* AsIn4N3 in Amm2, No. 38, (010)-plane biaxial strain: -1%: DFT (PBE) a-axis length 3.672 Å, b 7.687 Å, lattice parameter c 10.69 Å, mass density 6.341 g/cc, average nearest-neighbor distance 2.252 Å, minimum first-shell distance around As 2.528 Å
* S2TlY in R-3m, No. 166: r²SCANh calculated minimum vertical band gap 3.509 eV
* La2TiGaO6 in P4/mmm: PET-OMat-S (machine-learned potential) (remark: without LO-TO splitting) highest optical phonon frequency at Γ 652 cm^-1
* Co4GeSi3 in R3, -1.2% biaxial strain in the (10-10) plane: DFT (PBEsol) V/N 10.8 Å³ per atom
* ScAlN2 in P-6m2, +4.5% shear strain between [1-100] and [0001]: MACE-MPA-0 (machine-learned potential) energy difference ΔE with respect to the unstrained lattice 10.82 meV/atom, shear stress 6.589 GPa
* cubic BaO3Ti: SevenNet-l3i5 (machine-learned potential) V/N 13.1 Å³ per atom [expt.: volume = 12.87 Å³/atom (diffraction)]
* CFe3 in Pnma, No. 62, (001)-plane biaxial strain: -1.6%: revPBE near-Fermi-level density of states (DOS, window half-width ≈ 0.4 eV) 0.822 states/eV per atom, spin polarisation near the Fermi level -14.26 %, largest atomic spin magnetic moment 1.922 μB
* AlGaInP3 in P1, No. 1: r2SCAN meta-GGA formation enthalpy -0.53 eV atom⁻¹
* In4ISe2S in Cm: DFT-LDA V/N 27.4 Å³ per atom
* N2NaNb in R-3m, No. 166, ε_[1-100] = +2%, uniaxial: DFT (PBE) V/N 12.3 Å³ per atom
* alpha-Ga2O3: DFT (PBE) calculated E_gap 2.35 eV [expt.: band gap = 5.1 eV (α, corundum)]
* TiBr3, sheet, +1.5% biaxial strain in its plane: DFT (PBEsol) (remark: doubtful: the k-mesh, or the interpolation on it, may be too coarse) work function 4.88 eV
* MoP in P63/mmc, No. 194: DFT (PBE) (remark: doubtful: it includes the strain energy of another functional's geometry) formation enthalpy -0.57 eV atom⁻¹
* L10 NiFe in P4/mmm, +3% biaxial strain in the (100) plane, other dimensions held: DFT (PBEsol) near-Fermi-level density of states (DOS, window half-width ≈ 0.2 eV) 0.660 states/eV per atom, mean Fermi velocity ⟨vF⟩ 4.518 10⁵ m/s, spin polarisation near the Fermi level -44.67 %, largest atomic spin magnetic moment 2.628 μB, energy difference ΔE with respect to the unstrained lattice 28.80 meV/atom, average in-plane stress (tensile positive) 13.51 GPa [expt.: unstrained NiFe (alloy, Fm-3m): ordered moment = 2.6 μB (for Fe, neutron diffuse scattering)]
* MoSSe, freestanding sheet, biaxially strained in plane by +1%: Stillinger-Weber (force field) energy difference ΔE with respect to the unstrained lattice 2.308 meV/atom, average in-plane stress (tensile positive) 1.209 N/m
* AlGaO3 in R-3, No. 148: DFT (PBEsol) V/N 9.1 Å³ per atom
* INaO4 in I41/a, No. 88: PW91 V/N 15.1 Å³ per atom [expt.: volume = 14.18 Å³/atom (diffraction)]
* Ge3C in P3m1: MACE-MPA-0 (machine-learned potential) V/N 17.3 Å³ per atom
* BiLi2NbO6 in R3, No. 146, ε_biax = +3.6% in the (0001) plane, all other strains zero: PW91 calculated minimum vertical band gap 1.323 eV
* AlN2Y in P3m1, No. 156: GW (G0W0@PBE) calculated minimum vertical band gap 3.404 eV
* Sn2V in P6222, No. 180: revTPSS net spin moment 0.28 μ_B/atom
* B1 LuSe: DFT (PBE) formation enthalpy -1.58 eV atom⁻¹
* AlB5N6 in P31m, No. 157: PET-MAD-S 1.6 (machine-learned potential) V/N 6.6 Å³ per atom
* Br4Ge in P21/c, No. 14, under 1 GPa pressure: r²SCAN+D3(BJ) longest Br bond length in the first coordination shell 2.278 Å, relative volume variation -9.264 %